DFT results

formula & space group & system & measured & theory & remark & result \\
\hline
Ga2ScPO7 & Cm & - & - & PET-OMat-S (machine-learned potential) & - & volume per atom 12.2 Å3/atom \\
MgSrLi2P2O8 & P-3 & - & - & SevenNet-0 (machine-learned potential) & - & B_0 85 GPa \\
TiHfSi4 & Amm2 & - & - & GGA-PBE & - & volume per atom 15.4 Å3/atom \\
MoSeTe & P-3m1 & under biaxial strain of -2.4% in the (0001) plane & - & rev-vdW-DF2 & - & volume per atom 22.0 Å3/atom \\
HfZrO4 & P-4m2 & - & Hf0.5Zr0.5O2 (alloy): static permittivity 61 (10 nm film, 1 kHz, zero bias, oxygen-deficient (0.1 s ozone dose), mixed orthorhombic/tetragonal, small-signal capacitance) & GGA-PBEsol & - & ε_s 55.3 \\
In2GaP2As & Imm2 & - & - & GGA-PBE & - & length of lattice vector a 4.148 angstrom; lattice parameter b 4.165 angstrom; lattice constant c 17.71 angstrom; density 4.734 g/cm³; average nearest-neighbour interatomic distance 2.517 angstrom; shortest In nearest-neighbour distance 2.568 angstrom \\
Ge3Si3N8 & P-6 & +3% uniaxial strain along [1-100] & - & GGA-PBEsol & doubtful & strain energy per atom 7.826 meV atom⁻¹ \\
NiSe & P42/mmc & +1.5% uniaxial strain along [001] & - & LDA & - & mean Fermi speed 1.936 10⁵ m/s \\
CaZnTe2 & R-3m & - & - & vdW-DF-cx & - & formation energy -0.89 eV atom⁻¹ \\
NbTi4N5 & I4/mmm & lattice parameters set to Hf4NbN5 values & - & GGA-PBEsol & doubtful & N(E) within ~0.2 eV of E_F 0.525 states/eV per atom \\
Ga2InAs3 & I-4m2 & - & - & PET-OMat-S (machine-learned potential) & - & volume per atom 25.7 Å3/atom \\
Ti3NbO8 & Immm & - & - & r²SCAN & doubtful: it includes the strain energy of another functional's geometry & formation energy -3.16 eV atom⁻¹ \\
GeSe & - & 2D form, uniaxial ΔL/L_0 = +0.8% along the in-plane direction orthogonal to a shortest lattice vector & - & LAK & doubtful & ionisation energy 6.26 eV \\
BiBa3NaO6 & R-3c & ε_[1-100] = +2%, uniaxial & - & MACE-MPA-0 (machine-learned potential) & - & strain energy per atom 1.926 meV atom⁻¹; stress along the uniaxial loading direction (positive for tension) 1.718 GPa \\
Sn2GaY2As & Amm2 & - & - & GGA-PBE & - & formation energy -0.62 eV atom⁻¹ \\
Ni3CoSi8 & C2/m & - & - & GFN1-xTB (tight binding) & - & volume per atom 14.5 Å3/atom \\
In4NPAs2 & I-4 & - & - & PBE+D4 & - & formation energy -0.09 eV atom⁻¹ \\
AlInSb2 & P-4m2 & pressure: 8 GPa & - & LDA & - & lowest zone-center optical phonon frequency (negative if imaginary) 18.10 cm⁻¹ \\
MoW2N3 & I4/mmm & at 6 GPa & - & CHGNet 0.3.0 (machine-learned potential) & - & volume per atom 10.4 Å3/atom \\
FeNiC2O6 & R-3 & - & - & RPBE & not the ground state & N(E) within ~0.2 eV of E_F 0.463 states/eV per atom; spin polarization near the Fermi level -100 %; largest local spin magnetic moment μ_spin 3.761 μ_B \\
Nb5P6 & P63/mcm & - & - & SevenNet-l3i5 (machine-learned potential) & - & formation energy -0.73 eV atom⁻¹ \\
NbAlBa2O6 & P4/mmm & pressure: 7.5 GPa & - & CHGNet 0.3.0 (machine-learned potential) & - & volume per atom 12.8 Å3/atom \\
10H-ZnS & - & ε_[11-20] = +3%, uniaxial & unstrained ZnS (10-layer polytype, P63mc): volume 19.76 Å³/atom (diffraction) & PET-OMat-S (machine-learned potential) & - & volume per atom 20.5 Å3/atom \\
FeNbO4 & Cmmm & spins ferromagnetic & - & LDA & - & formation energy -2.38 eV atom⁻¹ \\